[GGA-PBEsol] GaNbO4 (space group #1), P1 chemical order, 65% hetero-pairs (remark: doubtful: it relaxed to a cell whose proportions differ from the given one's by over 8%): V/N = 12.6 A^3/atom [measured: GaNbO4 (C2): volume 12.59 Å³/atom (diffraction)]
[GGA-PBEsol] Ba5Sr3Ca2Zn2 (space group #107), I4mm chemical order, 53% hetero-pairs: compression modulus = 14 GPa
[HSE06+D3] C8O4Se2 (space group #58), at 2 GPa: calculated energy band gap = 1.98 eV
[r²SCAN+D4] C4H4N8O2 (space group P21/c), at 1.5 GPa: V/N = 9.2 A^3/atom [measured: C4H4N8O2 (P21/c) at ambient pressure: volume 10.03 Å³/atom (153 K, diffraction)]
[HSE] Co3Si (space group #221): DOS near E_F (about ±0.2 eV) = 0.274 states/eV per atom, spin polarisation near the Fermi level = -5.82 %, Voigt–Reuss–Hill shear modulus = 82.80 GPa, VRH Young's modulus = 214.5 GPa, elastic stiffness constant C11 = 227.8 GPa, elastic stiffness constant C12 = 148.3 GPa
[HSE] Pt2Tl3 (space group #164): V/N = 22.2 A^3/atom
[HSE] Re3Ir (space group #221), +2% isotropic strain within the (001) plane: DOS near E_F (about ±0.2 eV) = 0.506 states/eV per atom, average band velocity magnitude at E_F = 7.710 10⁵ m/s, avg. in-plane stress (+ = tension) = 10.90 GPa
[r²SCAN] BaPbTa2Se6 (space group #123) (remark: doubtful): DOS near E_F (about ±0.2 eV) = 0.370 states/eV per atom